Calculated properties

GaIn2P2Sb (space group P1); r²SCAN; cell volume per atom: 26.5 A^3/atom
fergusonite TaLuO4 (space group C2/c), -0.5% uniaxial strain parallel to [001]; GGA-PBEsol; cell volume per atom: 11.7 A^3/atom [measured: unstrained TaLuO4 (P2/c): volume = 11.92 Å³/atom (diffraction)]
TiSc2Mg (space group P4/mmm); HSE; cell volume per atom: 22.2 A^3/atom
MgBi2O6 (space group P-31m); rev-vdW-DF2; cell volume per atom: 13.2 A^3/atom
FeIr3 (space group P2/m); GGA-PBEsol; cell volume per atom: 13.5 A^3/atom
Sc2Pd2HgAu (space group Amm2); GGA-PBEsol; cell volume per atom: 17.5 A^3/atom
MgPd2Ga (space group Fm-3m); WC; cell volume per atom: 14.9 A^3/atom
InZr4C2Se (space group P-6m2); vdW-DF3-opt1; cell volume per atom: 17.1 A^3/atom